First-principles data

PET-OMAD-S (machine-learned potential) gives chalcopyrite lithium indium telluride (space group I-42d) a volume per atom of 32.4 Å³ per atom.
DFT-PBE gives Si3NbN4 (space group Pm-3m) (remark: without LO-TO splitting) a highest-frequency Γ mode without LO–TO splitting of 500 cm^-1.
HSE06@PBE gives NaNCSe (space group R3m) a calculated VBM–CBM gap of 4.11 eV.
When Pt (Fm-3m) at ambient pressure is measured, the volume is 15.08 Å³/atom (diffraction). DFT-PBEsol predicts that fcc platinum (10 GPa) has a volume per atom of 14.5 Å³ per atom.